Simulation summary

We ran DFT-PBEsol on Pb substituting for Ga (site 1 of 2) in In2GaP3 (space group P3m1) (1 in 6) and found that its unit-cell parameter a is 4.094 Å, its c-axis length is 19.94 Å, its average distance from the dopant site to its 4 nearest neighbors is 2.694 Å and its ΔV_atom/V_atom is 2.425 %.
When rhombohedral tetracesium lead hexabromide is calculated with DFT-PBE, the unit-cell parameter a is 14.07 Å, the c-axis length is 17.57 Å, the crystallographic density Dx is 4.027 g cm⁻³, the avg. NN distance rNN is 3.312 Å and the average distance d_avg from Pb to the 6 nearest atoms is 3.072 Å. Experiment gives it a = 13.73, c = 17.32 Å (trigonal, hexagonal setting, powder X-ray diffraction).
We ran DFT-r2SCAN on Sb at the Cd position (Sb_Cd) in cadmium thiogallate (space group Fd3̄m, #227) (Sb doping level: 12.5%) and found that its unit-cell parameter a is 10.47 Å, its average distance from the dopant site to its 4 nearest neighbors is 2.597 Å and its ΔV_atom/V_atom is 1.296 %.
We ran DFT-PBEsol on BGaAlP₃ (space group Imm2, #44) and found that its unit-cell parameter a is 3.583 Å, its cell length b is 3.601 Å, its c-axis length is 15.90 Å, its crystallographic density Dx is 3.245 g cm⁻³, its avg. NN distance rNN is 2.193 Å and its minimum nearest-neighbour distance is 2.080 Å.
When N substituting for S (4-fold site) in covellite CuS (space group P63/mmc) (5.56% N) is calculated with DFT-PBEsol, the unit-cell parameter a is 3.702 Å, the c-axis length is 16.08 Å, the average distance from the dopant site to its 4 nearest neighbors is 1.896 Å and the ΔV_atom/V_atom is -2.846 %.
When TaNbCN (space group Pmm2, #25) is calculated with DFT-PBEsol, the unit-cell parameter a is 3.124 Å, the cell length b is 4.393 Å, the c-axis length is 6.290 Å, the crystallographic density Dx is 11.54 g cm⁻³, the avg. NN distance rNN is 2.177 Å and the minimum nearest-neighbour distance is 2.161 Å.
When Sn at the P position (Sn_P) in cristobalite-type boron phosphate (substitution level 1/5) is calculated with DFT-PBE, the unit-cell parameter a is 4.527 Å, the c-axis length is 6.851 Å, the average distance from the dopant site to its 4 nearest neighbors is 1.955 Å and the ΔV_atom/V_atom is 6.172 %.
We ran PBE+D3(BJ) on Ta at the W position (Ta_W) in NbWS₃Te (space group P3m1, #156) (substitution level 1/4) and found that its unit-cell parameter a is 3.306 Å, its c-axis length is 12.46 Å, its average distance from the dopant site to its 6 nearest neighbors is 2.468 Å and its ΔV_atom/V_atom is 2.485 %.
When MgCd₅Se₅Te (space group Cm, #8) is calculated with DFT-PBEsol, the unit-cell parameter a is 14.37 Å, the cell length b is 4.347 Å and the c-axis length is 12.21 Å.
When K substituting for Ba in cubic BaF2 (space group Fm-3m) (1 in 8) is calculated with DFT-r2SCAN, the unit-cell parameter a is 6.188 Å, the average distance from the dopant site to its 8 nearest neighbors is 2.754 Å and the ΔV_atom/V_atom is 0.033 %.
When B at the Ge position (B_Ge) in Si₄Ge₃C (space group P4̄3m, #215) (substitution level 1/12) is calculated with DFT-PBEsol, the unit-cell parameter a is 5.188 Å, the average distance from the dopant site to its 4 nearest neighbors is 2.031 Å and the ΔV_atom/V_atom is -3.451 %.
We ran DFT-PBEsol on Se at the P position (Se_P) (next to 3 Ta and 3 W) in Ta₂WVP₄ (space group P3m1, #156) (Se doping level: 25%) and found that its unit-cell parameter a is 3.260 Å, its c-axis length is 13.06 Å, its average distance from the dopant site to its 6 nearest neighbors is 2.590 Å and its ΔV_atom/V_atom is 3.211 %.
We ran DFT-r2SCAN on vanadium at the Ti position (next to 3 C and 3 N) in Ti₂HfCN₂ (space group P3m1, #156) (V doping level: 12.5%) and found that its unit-cell parameter a is 3.099 Å, its c-axis length is 7.502 Å, its average distance from the dopant site to its 6 nearest neighbors is 2.162 Å and its ΔV_atom/V_atom is -0.820 %.
When ZrWAl₆ (space group C2/m, #12) (+1% biaxial strain in the (001) plane, {101} in the parent tetragonal cell) is calculated with DFT-PBEsol, the unit-cell parameter a is 9.490 Å, the cell length b is 3.883 Å and the c-axis length is 7.666 Å.
When C at the As position (C_As) in Ga₃BAs₄ (space group P4̄3m, #215) (substitution level 1/16) is calculated with DFT-PBE, the unit-cell parameter a is 5.460 Å, the d_avg (doped site to nearest atom) is 1.613 Å and the ΔV_atom/V_atom is -3.823 %.
We ran DFT-r2SCAN on In₂GaAs₂Sb (space group Cm, #8) and found that its unit-cell parameter a is 14.34 Å, its cell length b is 4.311 Å, its c-axis length is 6.117 Å, its crystallographic density Dx is 5.534 g cm⁻³, its avg. NN distance rNN is 2.566 Å and its conventional-cell β is 115.0 deg.
We ran DFT-PBEsol on Mg₄HgSSe₄ (space group Cm, #8) and found that its unit-cell parameter a is 7.261 Å, its cell length b is 4.198 Å, its c-axis length is 17.21 Å, its crystallographic density Dx is 4.130 g cm⁻³, its avg. NN distance rNN is 2.544 Å and its average distance d_avg from Mg to the 4 nearest atoms is 2.550 Å.
When Cd₂SeTe (space group Cm, #8) is calculated with DFT-PBEsol, the unit-cell parameter a is 7.707 Å, the cell length b is 4.449 Å, the c-axis length is 7.709 Å, the crystallographic density Dx is 5.749 g cm⁻³, the avg. NN distance rNN is 2.681 Å and the average distance d_avg from Te to the 4 nearest atoms is 2.783 Å.
When NaLiNb₂O₆ (space group R3, #146) is calculated with DFT-PBEsol, the unit-cell parameter a is 5.274 Å, the c-axis length is 14.83 Å, the crystallographic density Dx is 4.346 g cm⁻³, the avg. NN distance rNN is 1.962 Å and the average distance d_avg from Nb to the 3 nearest atoms is 1.889 Å.
We ran DFT-PBE on Zn₄SSeTe₂ (space group P3m1, #156) and found that its unit-cell parameter a is 4.167 Å and its c-axis length is 13.63 Å.
When Ge at the Ga position (Ge_Ga) in CuAu-I ordered InGaAs₂ (space group P4̄m2, #115) (12.5% Ge doping, +1.5% biaxial strain in the (001) plane) is calculated with DFT-PBE, the unit-cell parameter a is 4.277 Å, the c-axis length is 5.936 Å, the average distance from the dopant site to its 4 nearest neighbors is 2.571 Å and the ΔV_atom/V_atom is 0.535 %.
When Sn at the As position (Sn_As) in InGaAsSb (space group R3m, #160) (Sn doping level: 14.3%) is calculated with DFT-PBE, the unit-cell parameter a is 4.411 Å, the c-axis length is 21.65 Å, the average distance from the dopant site to its 4 nearest neighbors is 2.759 Å and the ΔV_atom/V_atom is 1.950 %.
When zinc-blende CdTe (space group F-43m) is calculated with DFT (LDA), the unit-cell parameter a is 6.423 Å, the crystallographic density Dx is 6.018 g cm⁻³, the avg. NN distance rNN is 2.781 Å and the average distance d_avg from Te to the 4 nearest atoms is 2.781 Å. In experiments on it, a = 6.44 Å (zincblende (B3)) and the density is 5.86 g/cm³ (cubic).
We ran DFT-PBE on La₃YO₆ (space group P3m1, #156) and found that its unit-cell parameter a is 3.877 Å and its c-axis length is 12.22 Å.